We ran LDA on copper bromide (CuBr2) (P4/mmm) and found that its volume per atom is 27.4 Å^3/atom. As measured, CuBr2 (C2/m) has a volume of 25.58 Å³/atom (293 K, diffraction). We ran LDA on indium scandium oxide (InScO3) (P3m1) and found that its volume per atom is 11.3 Å^3/atom. When SnGeSi12 (R3m) (-1.5% isotropic strain within the (0001) plane) is calculated with GFN1-xTB (tight binding), the volume per atom is 22.3 Å^3/atom. We ran PBE on niobium tungsten molybdenum carbide (NbW2Mo3C6) (P3m1) (ε_[11-20] = +4.5%, uniaxial) and found that its volume per atom is 10.9 Å^3/atom. We ran PBEsol on SrIn intermetallic (Pm-3m) and found that its volume per atom is 32.1 Å^3/atom. We ran PBE+D2 on tin zinc sulfide (SnZnS2) (P-6m2) and found that its volume per atom is 26.6 Å^3/atom. We ran r2SCAN+D3(BJ) on indium telluride (InTe) (R3m) and found that its volume per atom is 35.9 Å^3/atom. In experiments on InTe (Fm-3m), the volume is 29.22 Å³/atom (diffraction). When TiO2 (P6222) is calculated with PBEsol, the volume per atom is 19.7 Å^3/atom. In the lab, TiO2 (P42/mnm) shows a volume of 10.41 Å³/atom (diffraction). When GaBP2 (P3m1) is calculated with PET-MAD-S 1.6 (machine-learned potential), the volume per atom is 15.7 Å^3/atom. When In5AlP4As2 (Cm) is calculated with MACE-MPA-0 (machine-learned potential), the volume per atom is 26.4 Å^3/atom. When Lu (P63/mmc) is calculated with vdW-DF2, the volume per atom is 30.0 Å^3/atom. In experiments on it, the volume is 29.69 Å³/atom (diffraction). We ran MACE-MPA-0+D3(BJ) (machine-learned potential) on CaSO4 (F-43m) and found that its volume per atom is 25.4 Å^3/atom. As measured, CaSO4 (Cmcm) has a volume of 12.72 Å³/atom (diffraction).